Hf2Nb3N5 (space group R-3m), at 20 GPa by PET-OMat-S (machine-learned potential) → average volume per atom 11 A^3/atom
hexagonal CaCo$_2$Zn$_9$ intermetallic (space group P6/mmm, hexagonal), -3.6% (0001) biaxial strain by GGA-PBEsol (remark: doubtful: the average over energy may be far from the value at the Fermi level itself, and can even change the other way) → density of states within about 0.4 eV of the Fermi energy 0.542 states/eV per atom
tetragonal GeCu$_2$O$_4$ (space group I$\bar{4}$2m, tetragonal) by AM05 → average volume per atom 12 A^3/atom
cubic AlRe$_3$ intermetallic (space group Fm$\bar{3}$m, cubic) by GGA-PBEsol → formation energy per atom 0.0 eV per atom
ilmenite-type ZnSiO3 (space group R-3) by GGA-PBE → Voigt–Reuss–Hill shear modulus 57.79 GPa, modulus of elasticity (Hill average) 156.6 GPa, relative energy vs. the Ibam polymorph 116.8 meV/atom, isotropic Poisson ratio (VRH) 0.354
hexagonal Li$_4$CTe$_6$O (space group P$\bar{6}$2m, hexagonal) by GGA-PBEsol (remark: doubtful) → density of states within about 0.4 eV of the Fermi energy 0.412 states/eV per atom
calcium chloride (CaCl$_2$), 2D sheet, under an in-plane biaxial strain of +1.2% by LDA → ionization potential (IP) 8.3 eV
Pt2NiGe2 (space group Amm2) by GGA-PBE → d$_{max}$ from Ge to its first coordination shell 2.743 Å
cubic ordered In$_{0.75}$Ga$_{0.25}$N (space group P$\bar{4}$3m, cubic) by GGA-PBEsol → a-axis lattice constant 4.864 Å, crystal density 6.785 g/cm3, mean NN distance 2.042 Å, smallest first-neighbour distance of nitrogen 1.975 Å, d$_{max}$ from N to its first coordination shell 2.154 Å
hexagonal MoCo$_9$ intermetallic (space group P$\bar{6}$m2, hexagonal), -0.8% (0001) biaxial strain by SevenNet-0 (machine-learned potential) → E$_{strain}$ 1.936 meV/atom, mean in-plane stress σ$_∥$ (positive = tensile) -3.293 GPa
trigonal TiSi$_3$O$_8$ (space group P3m1, trigonal) by HSE06 → calculated minimum vertical band gap 6.167 eV
beta-FeB, nonmagnetic calculation by GGA-PBE → density of states within about 0.2 eV of the Fermi energy 1.292 states/eV per atom, total energy with respect to the ferromagnetically initialised solution 118.3 meV per Fe atom
cubic NaCsGeCl$_6$ (space group F$\bar{4}$3m, cubic) by PET-MAD-S 1.6 (machine-learned potential) → longitudinal wave speed c$_L$ in a polycrystal 3.361 km s⁻¹, shear sound speed (polycrystalline) 1.846 km s⁻¹, Debye temperature derived from elastic moduli 197.2 K
Cu2ZrP2 (space group P-3m1), -2.4% uniaxial strain along [0001] by PET-OMAD-S (machine-learned potential) → average volume per atom 15 A^3/atom
SnSi7C8 (space group R3m), +1% uniaxial strain along [11-20] by PET-OMAD-S (machine-learned potential) → average volume per atom 11 A^3/atom
half-Heusler MnAuSb, in the unit cell of MnPtSb by GGA-PBE → net spin moment 1.5 Bohr magnetons per atom
Hf$_2$TiS$_3$Se$_3$, 2D sheet, under an in-plane biaxial strain of +3% by GGA-PBE → lowest optical-branch frequency at the BZ center (negative for an imaginary mode) 42.69 cm⁻¹
rhombohedral ordered Cd$_{0.2}$Zn$_{0.8}$S (space group R3m, rhombohedral) by Stillinger-Weber (force field) → average volume per atom 21 A^3/atom
HfWVC3 (space group P-3m1), P-3m1 order with 0% unlike pairs by GGA-PBE → average volume per atom 11 A^3/atom
rhombohedral AsSbSeTe$_2$ (space group R3m, rhombohedral) by MACE-MPA-0+D3(BJ) (machine-learned potential) → Voigt–Reuss–Hill shear modulus 15.75 GPa, modulus of elasticity (Hill average) 39.17 GPa, elastic tensor component C$_{11}$ 73.53 GPa, elastic tensor component C$_{12}$ 22.98 GPa, elastic tensor component C$_{13}$ 20.17 GPa, elastic tensor component C$_{33}$ 18.48 GPa
trigonal ordered Sn$_{0.5}$Ge$_{0.25}$Si$_{0.25}$ (space group P3m1, trigonal), +2% uniaxial strain parallel to [0001] by GGA-PBE → calculated band gap 0.0 eV
ZrSeTe, 2D sheet, -0.8% in-plane uniaxial strain perpendicular to the shortest lattice vector by GGA-PBEsol → density of states within about 0.2 eV of the Fermi energy 0.286 states/eV per atom, E$_{strain}$ 0.396 meV/atom, 2D uniaxial stress σ (positive in tension) -0.320 N/m
hexagonal tantalum vanadium nitride (Ta$_2$VN$_3$) (space group P$\bar{6}$m2, hexagonal) by r²SCAN (remark: doubtful: it includes the strain energy of another functional's geometry) → formation energy per atom -1.3 eV per atom
monoclinic Be$_3$Cu intermetallic (space group C2/m, monoclinic), -3% equibiaxial strain in (010), other strain components zero by LDA → mean NN distance 2.147 Å, smallest first-neighbour distance of copper 2.195 Å, d$_{max}$ from Cu to its first coordination shell 2.658 Å
orthorhombic yttrium cobalt nickel phosphide (Y$_2$CoNi$_2$P$_5$) (space group Ibam, orthorhombic) by GGA-PBE → calculated E$_g$ sampled on the k-grid (possibly larger than the full-zone gap, set to 0 when less than 0.1 eV) 0.00 eV
rhombohedral Co$_3$ISn$_2$N (space group R3m, rhombohedral) by GGA-PBEsol → average volume per atom 16 A^3/atom
EuYIr2As4 (space group Immm) by PBE+U → net spin moment 0.0 Bohr magnetons per atom
orthorhombic tantalum niobium molybdenum phosphide (TaNbMoP$_3$) (space group Amm2, orthorhombic), +2% uniaxial strain parallel to [100] by GGA-PBEsol → calculated band gap 0.0 eV
monoclinic tungsten oxide (WO$_3$) (space group P2$_1$/c, monoclinic) by revTPSS → average volume per atom 14 A^3/atom [measured: WO3 (P4/nmm): volume 13.83 Å³/atom (diffraction)]
ErHf2Zr (space group Pmm2) by PET-OMat-S (machine-learned potential) (remark: without LO-TO splitting) → highest-frequency Γ mode without LO–TO splitting 152 cm⁻¹
hexagonal SiC (space group P$\bar{6}$m2, hexagonal) by GFN1-xTB (tight binding) → density of states within about 0.2 eV of the Fermi energy 0.404 states/eV per atom, Fermi-surface average of v$_F$ 5.701 10⁵ m/s, energy per atom referenced to form 1 in space group P63mc 1351 meV/atom
Li2Co3SbO8 (space group R-3m) by GGA-PBEsol → crystal density 5.378 g/cm3, mean NN distance 1.922 Å, a-axis lattice constant 5.714 Å, unit-cell edge length c 14.43 Å, ⟨d$_{NN}$⟩ (Sb site, 6-fold coordination) 2.017 Å